{"compound": "NiAu2Zn3", "space_group": "P4/mmm, #123", "system": "(1 1 0) facet, 8.5 Å film", "method": "HSE", "calculated bandgap [eV]": 0.00}
{"compound": "Cs2SnHg2Te4", "space_group": "C2/m, #12", "system": "(0 1 0) facet, 9.4 Å film", "method": "HSE", "calculated bandgap [eV]": 1.35}
{"compound": "VTa2NbC4", "space_group": "R3m", "system": "(11-20) surface, 6.2 Å film", "method": "GGA-PBEsol", "calculated bandgap [eV]": 0.00}
{"compound": "Sr2PtCd3Al4", "space_group": "P-4m2", "method": "HSE", "calculated bandgap [eV]": 0.00}
{"compound": "Ba3Pb5Si4O16", "space_group": "Pm, #6", "method": "Hartree-Fock", "calculated bandgap [eV]": 11.31}
{"compound": "Sr4Ag", "space_group": "Fdd2, #43", "system": "(0 1 0) facet, 3.8 Å film", "method": "EV93", "calculated bandgap [eV]": 0.00}
{"compound": "ScNiSn", "space_group": "P-62m, #189", "method": "PBEsol+DMFT", "calculated bandgap [eV]": 0.00}
{"compound": "Nb2Sn3S7Se3", "space_group": "Cm", "system": "sheet, 1 layer", "method": "r²SCAN", "calculated bandgap [eV]": 0.17}
{"compound": "KTlI2", "space_group": "R-3m, #166", "system": "(11-20) facet, 4.9 Å film", "method": "HSEsol", "calculated bandgap [eV]": 4.24}
{"compound": "YSc5C2", "space_group": "C2/m, #12", "method": "r2SCAN+SOC", "calculated bandgap [eV]": 0.00}
{"compound": "BaPdSiGe2", "space_group": "I4mm, #107", "method": "HSE", "calculated bandgap [eV]": 0.00}
{"compound": "InGa4P2As3", "space_group": "I-4m2, #119", "system": "(1 0 0) facet, 4.0 Å film", "method": "HSE", "calculated bandgap [eV]": 2.18}
{"compound": "ordered GaP0.8Sb0.2", "space_group": "Cm, #8", "system": "(0 1 0) facet, 5.9 Å film", "method": "HSE12", "calculated bandgap [eV]": 1.20}
{"compound": "Ca3Ag2F8", "space_group": "P2/m, #10", "method": "HSE03+SOC", "calculated bandgap [eV]": 3.96}
{"compound": "YZn2Ga2", "space_group": "P4/nmm, #129", "system": "(1 0 0) facet, 6.1 Å film", "method": "HSE12s", "calculated bandgap [eV]": 0.00}
{"compound": "Tl4InBr5", "space_group": "I4/m", "system": "(110) surface, 14.6 Å film", "method": "HISS+SOC", "calculated bandgap [eV]": 2.82}
{"compound": "VAsTe", "space_group": "Immm", "method": "HSE", "calculated bandgap [eV]": 0.00}
{"compound": "PdNi4", "system": "(110)-cut slab, about 9 Å thick ({100} on the underlying cubic axes), with Au for the outermost Pd", "method": "HISS", "calculated bandgap [eV]": 0.00}
{"compound": "Sn3S4Se2", "space_group": "R3, #146", "method": "GW (G0W0@r2SCAN)", "calculated bandgap [eV]": 2.18}
{"compound": "Ti2TaZn6", "space_group": "P6/mmm, #191", "method": "GGA-PBEsol", "calculated bandgap [eV]": 0.00}
{"compound": "Ta2W2Ir", "space_group": "I4/mmm, #139", "method": "HSEsol+SOC", "calculated bandgap [eV]": 0.00}
{"compound": "Ni3In4", "space_group": "C2/m, #12", "method": "PBEsol+DMFT", "calculated bandgap [eV]": 0.00}
{"compound": "Cs2CdGeS3O", "space_group": "P1, #1", "method": "GGA-PBEsol", "calculated bandgap [eV]": 2.14}
{"compound": "Ca3Mg3In2Ga", "system": "(10-10)-cut slab, about 14 Å thick (on the ordered crystal's own axes)", "method": "HISS", "calculated bandgap [eV]": 0.00}
{"compound": "CrMnO2F2", "space_group": "Cmmm, #65", "method": "PBEsol+DMFT", "calculated bandgap [eV]": 1.93}
{"compound": "ordered GaP0.8As0.2", "space_group": "I-4m2, #119", "system": "(1 0 0) facet, 7.8 Å film", "method": "HSE", "calculated bandgap [eV]": 1.85, "lab value": "bulk GaP0.8As0.2 (alloy, F-43m): band gap 2.06 eV (polycrystal, indirect, photovoltaic and luminescence)"}
{"compound": "Mg2SiSe4", "space_group": "Fd-3m, #227", "method": "CAM-B3LYP", "calculated bandgap [eV]": 3.78}
{"compound": "PtS2", "space_group": "Pbca, #61", "method": "SCAN+rVV10", "calculated bandgap [eV]": 1.40, "lab value": "PtS2 (P-3m1): band gap 0.7 eV (powder, quoted from Hulliger)"}
{"compound": "LaIrSn", "space_group": "P-62m, #189", "system": "(10-10) facet, 6.4 Å film", "method": "HSE", "calculated bandgap [eV]": 0.00}
{"compound": "Zr2TiZn3", "space_group": "P4/mmm, #123", "method": "DFT-LDA", "calculated bandgap [eV]": 0.00}
{"compound": "Be2HgZnTe4", "space_group": "P3m1, #156", "system": "(11-20) facet, 4.2 Å film", "method": "HISS", "calculated bandgap [eV]": 3.59}
{"compound": "HfZr5AlAs2", "space_group": "Amm2, #38", "method": "HSE", "calculated bandgap [eV]": 0.00}